Simulation summary

MgSnZn2Te4 (I-4) by BEEF-vdW => volume 35.4 A^3/atom
cubic SrTiO3 (Pm-3m), +3.38% [110]/[001] shear strain by r2SCAN => lowest zone-centre optic mode frequency (negative when imaginary) -112.3 1/cm, average high-frequency dielectric constant 5.648, long-wavelength index of refraction (isotropic average) 2.377 [observed: unstrained SrTiO3 (Pm-3m): electronic permittivity 6.2 (square of refractive index); unstrained SrTiO3 (cubic, Pm-3m): refractive index 2.409 (at 589 nm, synthetic)]
HgCd3STe3 (R3m) by r2SCAN+D4 => E_f -0.49 eV atom⁻¹
Cs4IF3 (Pm-3m) by r2SCAN => volume 39.6 A^3/atom
AlGaPSb (Cc) by PBEsol (remark: doubtful) => low-frequency dielectric constant 14.1
K2HfH6 (P-62m), +0.5% biaxial strain in the (0001) plane by r2SCAN => E(ε) − E(0) 0.184 meV per atom, direction-averaged in-plane stress σip (positive for tension) 0.463 GPa
Y6C3Se2S (C2/m), +1.5% biaxial strain in the (001) plane, other dimensions held by PBEsol => electronic density of states near the Fermi level (within about 0.4 eV) 0.154 states/eV per atom, E(ε) − E(0) 6.777 meV per atom, direction-averaged in-plane stress σip (positive for tension) 3.688 GPa
YRh2Sn (I4/mmm) by HSE06 => bulk modulus 151 GPa
Ba2Mg2O2SeTe (P3m1) by SOGGA (remark: doubtful: it includes the strain energy of another functional's geometry) => E_f -1.98 eV atom⁻¹
BC8 Si, under uniaxial strain of +3% in the [001] direction by MACE-MPA-0 (machine-learned potential) => volume 18.7 A^3/atom [observed: unstrained Si (Ia-3): volume 18.26 Å³/atom (diffraction)]
TiTaAl2 (Cmmm) by HSE06 (remark: without LO-TO splitting) => highest-frequency Γ mode without LO–TO splitting 334 1/cm
TiVMoIr (F-43m) by PBEsol => theoretical electronic band gap 0.00 eV
Cs2LiBiCl6 (Fm-3m) by r2SCAN => volume 29.7 A^3/atom
MnN (P-62m) by LDA => electronic density of states near the Fermi level (within about 0.2 eV) 1.037 states/eV per atom, spin polarization ratio near the Fermi energy -19.51 %, largest local spin magnetic moment μ_spin 0.849 μB [observed: MnN (theta-MnN, tetragonally distorted NaCl type, I4/mmm): ordered moment 3.3 μB (for Mn, 300 K, neutron powder diffraction)]
Na2YInO4 (P2/m) by r2SCAN (remark: without LO-TO splitting) => highest-frequency Γ mode without LO–TO splitting 524 1/cm
CsK2Cu3As2 (R-3m), pressure: 8 GPa by B3LYP => theoretical electronic band gap 2.09 eV